* AlFeF5 [Immm, no. 71]: MACE-MPA-0 (machine-learned potential) mean atomic volume 12.3 Å³ per atom; vs experiment: volume = 11.71 Å³/atom (diffraction)
* fluorite-type SrCl2 [Fm-3m], -1.6% uniaxial strain along [110]: HSE06+D3 mean atomic volume 28.1 Å³ per atom; vs experiment: unstrained SrCl2 (Fm-3m): volume = 28.23 Å³/atom (diffraction)
* Pt3Ta4 [P6/mmm, no. 191]: MS-PBEl mean atomic volume 16.5 Å³ per atom
* Nb4AuAlC2 [P-6m2]: DFT-PBEsol heat of formation -0.54 eV/atom
* Al2GaZr [I4/mmm, no. 139]: PET-OMAD-S (machine-learned potential) heat of formation -0.51 eV/atom
* Co2LiSi [Fm-3m, no. 225], keeping the LiRh2Si lattice: AM05 (remark: without LO-TO splitting) highest-frequency Γ mode without LO–TO splitting 453 cm-1
* NiAg2Co3 [C2/m, no. 12]: BEEF-vdW magnetic moment per atom 0.93 μB per atom
* Pb3SnSSe3 [R3m, no. 160]: DFT-HSE06 (remark: doubtful) hole eff. mass (directional harmonic avg.) 0.096 m_0
* Sc2HfB6 [P6/mmm, no. 191]: HSE12 (remark: without LO-TO splitting) highest-frequency Γ mode without LO–TO splitting 849 cm-1
* rutile stannic oxide, +1.5% equibiaxial strain in (100): PBEsol+D3(BJ)-ATM+SOC calculated band gap 0.91 eV; vs experiment: SnO2 (P42/mnm): band gap = 3.5 eV (n-type electrode)
* SrNi2As2 [I4/mmm], +1.5% biaxial strain in the (100) plane: HSE12s mean atomic volume 17.7 Å³ per atom
* Cu3AuLi2 [P4/mmm, no. 123], keeping the Pd2AuCu3 lattice: DFT-PBEsol electronic DOS in a window of about ±0.2 eV centered on the Fermi energy 0.315 states/eV per atom
* ordered Mo0.5W0.5TiSiGe3 [C2, no. 5]: DFT-PBEsol electronic DOS in a window of about ±0.4 eV centered on the Fermi energy 0.445 states/eV per atom, GH 95.97 GPa, Hill Young's modulus EH 239.3 GPa, largest normal-mode wavenumber at the simulation cell's Brillouin-zone center 357.1 cm-1, energy of mixing ΔE_mix (reference states: WTiSiGe3 and MoTiSiGe3, both in space group C2) -0.281 meV/atom, Poisson's ratio νH in the Hill approximation 0.247
* InLaF6 [Fm-3m, no. 225]: DFT-PBEsol compression modulus 76 GPa
* Ca2LiAsO [P4/mmm, no. 123]: DFT-PBEsol stiffness matrix element C13 30.68 GPa, stiffness matrix element C33 118.8 GPa, stiffness matrix element C44 54.13 GPa, Poisson's ratio νH in the Hill approximation 0.183, vL (polycrystal) 6.437 km/s, transverse sound velocity vt of the polycrystalline aggregate 4.011 km/s
* ZnMg3S3Se [R3m], +1.5% biaxial strain in the (11-20) plane, other dimensions held: sX-LDA calculated minimum direct energy gap 2.665 eV
* AlGaB2AsP3 [Pm, no. 6]: DFT-HSE06 largest normal-mode wavenumber at the simulation cell's Brillouin-zone center 731.4 cm-1, energy of mixing ΔE_mix (reference states: GaAlB2P4 and GaAlB2As4, both in space group Pm) -32.87 meV/atom
* ordered InAs0.8Sb0.2 [I-4m2, no. 119]: HISS+SOC mean atomic volume 29.1 Å³ per atom
* TCNE (C6N4) [P2_1/c, no. 14]: HSE06+D3(BJ) calculated minimum direct energy gap 3.275 eV
* GaCuSiSe4 [I-4, no. 82]: OFR2 mean atomic volume 22.6 Å³ per atom
* layered hexagonal MoMgN2, -1% strain applied along the [0001] axis: PET-OMAD-S (machine-learned potential) mean atomic volume 9.5 Å³ per atom; vs experiment: unstrained MoMgN2 (P63/mmc): volume = 9.68 Å³/atom (298 K, diffraction)
* Rb4SeTe [R-3m], -2.4% biaxial strain in the (11-20) plane: vdW-DF3-opt1 calculated minimum direct energy gap 1.844 eV
* Al3In4NP6 [R3m, no. 160]: DFT-r2SCAN D_calc 3.997 g/cm^3, average distance from each atom to its closest neighbor 2.378 Å, lattice constant a 3.949 Å, c-axis length 68.31 Å, mean radius of the first coordination shell around the indium site 2.476 Å
* dimolybdenum nitride (Mo2N) [Pnnm, no. 58]: DFT-HSE06 calculated band gap 0.00 eV; vs experiment: Mo2N (phase not stated): band gap = 0 eV (a metal, no gap)